DFT results

Within r2SCAN meta-GGA, a 2D form of GaS (remark: without LO-TO splitting) is found to have a highest phonon wavenumber at q = 0 (without LO–TO splitting) of 374 cm⁻¹. Mo2CoNiSi2 (space group R-3m, No. 166) was studied in DFT (PBEsol), where its length of lattice vector a equals 3.976 Å, its unit-cell edge length c equals 18.74 Å, its D_calc equals 7.104 g/cc, its average distance from each atom to its closest neighbor equals 2.375 Å, its d_min(Ni–first shell) equals 2.367 Å and its d_max from Ni to its first coordination shell equals 2.412 Å. As measured, unstrained GeBr4 (P21/c) has a volume of 34.68 Å³/atom (93 K, diffraction). GeBr4 (space group P-43m, No. 215) (+1.5% biaxial strain parallel to (001)) was studied in r²SCAN+D3(BJ), where its V/N equals 36.6 Å^3/atom. O1-NiO2 (space group P-3m1, No. 164) (+1.5% biaxial strain parallel to (0001), zero out-of-plane strain) was studied in HSE06 hybrid DFT, where its calculated E_g equals 2.24 eV.